First-principles data

Compound & Symmetry & Case & Method & Result & measured \\
\hline
(001) MgTaN2 surface & I41/amd & - & r2SCAN+rVV10 & work function 2.69 eV & - \\
MoRhB4 & Pmma & - & DFT (r2SCAN) & density 7.27 g/cm³; energy above competing phases 76 meV/atom; cohesive energy 6.27 eV/atom; states at Fermi level 0.28 per eV per atom & - \\
Zr3AsN3 & C2/m & - & DFT (r2SCAN) & shear modulus 77 GPa; Young's modulus 199 GPa & - \\
(211) brownmillerite Sr2In2O5 surface & - & - & DFT (r2SCAN) & surface energy 1.21 J/m2 & - \\
Ti2Nb4Cd4Al2C3 & R-3m & - & r2SCAN+rVV10 & energy of formation -0.52 eV/atom & - \\
(001) Pd2Pt2Be3 surface & I4/mmm & - & RPBE & adsorption energy of H by RPBE -0.24 eV; adsorption energy of S by RPBE -0.81 eV; adsorption energy of H less that of S by RPBE 0.57 eV & - \\
(001) ScMnFe5InSn5 surface & Cmmm & - & DFT (r2SCAN) & adsorption energy of F by r2SCAN -0.84 eV & - \\
TlAgCd2Se4 & I-4 & (101) surface & DFT (r2SCAN) & surface energy 0.41 J/m2 & - \\
TlGd4Al3Ta2O16 & P21/c & - & r2SCAN+rVV10 & volume 12.0 Å³/atom & - \\
ε-Fe3C & - & - & DFT (r2SCAN) & density 7.34 g/cm³; energy above competing phases 148 meV/atom; cohesive energy 5.25 eV/atom; states at Fermi level 0.57 per eV per atom & Fe3C (Pnma): density = 7.69 g/cm³ (X-ray) \\
Ti2AuGa5 & P4/mmm & - & DFT (r2SCAN) & shear modulus 52 GPa; Young's modulus 136 GPa & - \\
Ca8HgGe15O40 & P1 & - & r2SCANh & density 5.33 g/cm³ & - \\
(110) CsCl-type TiRu surface & - & slab: large & BEEF-vdW, on RPBE's structures & adsorption energy of H by BEEF-vdW -0.79 eV & - \\
Ag4PbMg7Ga4Se16 & P-4 & - & DFT (r2SCAN) & net moment 0.00 μB/atom & - \\
chalcopyrite CaGeN2 & - & - & DFT (r2SCAN) & density 4.45 g/cm³; cohesive energy 4.68 eV/atom & - \\
Na3Ga3Sb4 & I-43d & - & hybrid DFT (HSE06) & computed band gap 0.45 eV & - \\
Mn4SiB4 & Immm & - & DFT (r2SCAN) & computed band gap 0.00 eV & - \\
NiAs-type MgS & P63/mmc & - & DFT (r2SCAN) & volume 17.7 Å³/atom & MgS (Fm-3m): volume = 17.61 Å³/atom (diffraction) \\
Hg3Cd2Be5Te10 & I-42d & - & r2SCAN+rVV10 & density 6.43 g/cm³; energy above competing phases 15 meV/atom; cohesive energy 2.84 eV/atom & - \\
NbWS3Cl & P3m1 & - & HSE06+D3 & computed least direct gap 1.74 eV; computed band gap with spin-orbit coupling 1.04 eV; density 6.48 g/cm³; energy above competing phases 43 meV/atom & - \\
Ni5GeB2 & I4/mcm & - & DFT (r2SCAN) & volume 9.7 Å³/atom & - \\
Sc18Hf4Zn41 & P1 & neutral hafnium vacancy defect (Vac_{Hf}) & DFT (r2SCAN) & change of the net moment by a vacancy 0.00 μB & - \\
Sc2ZrC2 & R-3m & - & r2SCAN+rVV10 & volume 16.1 Å³/atom & - \\
Th2SnO5 & P-3m1 & - & DFT (r2SCAN) & elongation of the equilibrium shape 1; flatness of the equilibrium shape 5.98; share of the equilibrium shape on its main form of face 75 %; mean surface energy of the equilibrium shape 0.26 J/m²; formation energy of a 5 nm particle -3.373 eV per atom & - \\